Simulation summary

CrFeB8 [P21/c], NSP calculation | DFT-r2SCAN | formation energy -0.2 eV per atom
SrMgSi2F12 [P-3] | DFT-HSE06 | calculated least direct gap 10.21 eV
Sr5P2O2 [Pmn21] | DFT-r2SCAN | net magnetic moment 0.0 μB per atom
Li3Mo4O5N3 [P1], NSP calculation | r²SCANh | calculated band gap 1.0 eV
Bi2Se3 [Pnnm] | DFT-HSE06 | calculated least direct gap 0.79 eV [measured: Bi2Se3 (trigonal layered, R-3m): band gap 0.2 eV (optical measurement)]
IrV2O5 [P4/mmm] | r²SCAN+U | largest atomic moment 0.90 μB | magnetisation 0.00 T | size of the spin polarisation at Fermi level 0.00 % | lead of parallel spins over the best other order -134 meV per magnetic atom
FeSc2RuTe6 [Pmn21] | r²SCAN+rVV10 | formation energy -0.7 eV per atom
Cu3NiO5 [C2/c] | DFT-HSE06 | calculated band gap 0.9 eV
In13P11S3 [P3] | r²SCAN+rVV10 | volume 26 Å³ per atom
Co2Al2Si [P-3m1], (11-20) slab, NSP calculation | DFT-r2SCAN | surface energy 2.1 J/m²
La2Yb2Te5 [I4/mmm] | r²SCAN+rVV10 | calculated band gap 0.0 eV
NaReSiO6 [P-1] | DFT-r2SCAN | formation energy -2.3 eV per atom
BaCd2P2 [P-3m1] | HSEsol | formation energy -0.7 eV per atom
rock-salt LaSe [Fm-3m], (100) surface | DFT-r2SCAN | work function 2.4 eV
NiPd2O5 [C2/m] | r²SCAN+U | formation energy -0.7 eV per atom
ZrNb2N4 [Pbcn], NSP calculation | DFT-r2SCAN | volume 12 Å³ per atom
Mn3Fe4F18 [I-43m], start: r²SCAN | DFT (r²SCAN) | band gap of the r2SCAN run from which G0W0 starts 1.81 eV
ScSiO3 [P41212] | DFT-r2SCAN | formation energy -3.2 eV per atom
bismuth uranate (Bi2UO6) [Pca21] | DFT-HSE06 | calculated band gap 3.4 eV
Zr5B4 [R-3m] | DFT-r2SCAN | volume 15 Å³ per atom
defect chalcopyrite ZnGa2Se4 [I-4] | DFT-HSE06 | net magnetic moment 0.0 μB per atom
CeMnCl6 [P2/c] | DFT-HSE06 | volume 28 Å³ per atom
CrFe3As3 [C2/m] | r²SCAN+rVV10 | volume 15 Å³ per atom
InGeSi [I4/mmm] | DFT-r2SCAN | net magnetic moment 0.0 μB per atom